First-principles data

1. Mo2GaC MAX phase, +1.5% biaxial strain in the (0001) plane: r²SCAN D(E) averaged from about 0.2 eV below to about 0.2 eV above EF 0.532 states/eV per atom
2. NaLiTi2O4 [C2/m], +2% biaxial strain in the (001) plane, other dimensions held: PBEsol D(E) averaged from about 0.2 eV below to about 0.2 eV above EF 0.474 states/eV per atom, energy relative to the unstrained structure 7.011 meV atom⁻¹, ⟨σ∥⟩ (tension positive) 5.902 GPa
3. ordered WS1.5Se0.5 [P21/m, No. 11]: PET-OMat-S+D3(BJ) (machine-learned potential) heat of formation -0.85 eV/atom
4. ordered Sr0.5Ba0.5PbS3 [I-42m, No. 121], at 2 GPa: PBEsol lattice parameter a 6.817 angstrom, lattice parameter c 11.46 angstrom, D_calc 5.184 g/cc, mean NN distance 2.577 angstrom, shortest bond length from Ba to its first coordination sphere 3.134 angstrom, maximum first-shell bond length around barium 3.409 angstrom
5. NiO [R-3m, No. 166], +3% uniaxial strain along [11-20]: PBE+U magnetic moment per atom 0.00 μB per atom
6. ZrTaSe2Te2 [P2/m, No. 10]: PBEsol D(E) averaged from about 0.2 eV below to about 0.2 eV above EF 0.510 states/eV per atom, Hill shear modulus 22.89 GPa, polycrystalline Young's modulus (Hill) 54.87 GPa
7. Ta3TiSi8 [C222, No. 21], -1.2% uniaxial strain along [010]: WC computed electronic band gap 0.00 eV
8. Mo2PtNi [Pmmm, No. 47]: PET-OMat-S (machine-learned potential) frequency of the lowest Γ-point optical mode (negative values denote imaginary frequencies) 110.5 cm⁻¹
9. ordered Ta0.5Nb0.5P [Imm2, No. 44], -0.5% uniaxial strain along [010]: PBEsol volume 15.5 Å³/atom
10. GeO2 [Cc, No. 9]: PET-OMAD-S (machine-learned potential) volume 16.3 Å³/atom [observed: GeO2 (P42/mnm): volume 9.26 Å³/atom (diffraction)]
11. double perovskite Ba2CoMoO6, at 10 GPa: r²SCAN lattice parameter a 7.900 angstrom, D_calc 7.081 g/cc, mean NN distance 2.105 angstrom, shortest bond length from O to its first coordination sphere 1.919 angstrom, maximum first-shell bond length around oxygen 2.031 angstrom, volume change -5.751 % [observed: Ba2CoMoO6 (Fm-3m) at ambient pressure: a = 8.086 Å (diffraction)]
12. ordered AlP0.5As0.25Sb0.25 [Cm, No. 8]: PBEsol bulk modulus B0 73 GPa
13. MgAu [Pm-3m], on the lattice of LiAu: RPBE D(E) averaged from about 0.2 eV below to about 0.2 eV above EF 0.268 states/eV per atom
14. WMo2VS8 [P3m1, No. 156], -1.5% biaxial strain in the (0001) plane: PBE magnetic moment per atom 0.05 μB per atom
15. ordered Sn0.4Si0.6 [Imm2, No. 44], -1% biaxial strain in the (100) plane: PBEsol volume 24.9 Å³/atom
16. zinc blende ZnS, -1% uniaxial strain along [110]: Stillinger-Weber (force field) volume 19.7 Å³/atom [observed: unstrained ZnS (F-43m): volume 20.51 Å³/atom (diffraction)]
17. 4H-GeC, -2% biaxial strain in the (0001) plane: r²SCAN directionally averaged hole effective mass (harmonic mean) 0.445 mₑ, energy relative to the unstrained structure 16.12 meV atom⁻¹, ⟨σ∥⟩ (tension positive) -11.22 GPa
18. SrPbTi2O6 [Fm-3m, No. 225]: RPBE heat of formation -2.54 eV/atom
19. In6Se5S, atomically thin sheet, +1% biaxial strain in its plane: MS2 average electron effective mass 0.20 mₑ
20. Ti4VCN4 [R3m, No. 160], -1% uniaxial strain along [0001]: PBE D(E) averaged from about 0.2 eV below to about 0.2 eV above EF 0.459 states/eV per atom, energy relative to the unstrained structure 1.344 meV atom⁻¹, applied uniaxial stress (σ > 0 for tension) -4.239 GPa
21. Ni2InSn [Fm-3m]: PET-OMat-S (machine-learned potential) volume 15.8 Å³/atom
22. NaCuO [I4/mmm, No. 139], -1% biaxial strain in the (001) plane: LDA volume 13.9 Å³/atom [observed: unstrained NaCuO (I4/mmm): volume 15.27 Å³/atom (diffraction)]
23. SnSi4C5 [I-4m2]: GFN1-xTB (tight binding) transverse sound velocity vt of the polycrystalline aggregate 5.372 km s⁻¹, Debye temperature derived from elastic moduli 782.8 K
24. K2Li2AsBr [R3m, No. 160], at 0.5 GPa: HSEsol computed electronic band gap 0.86 eV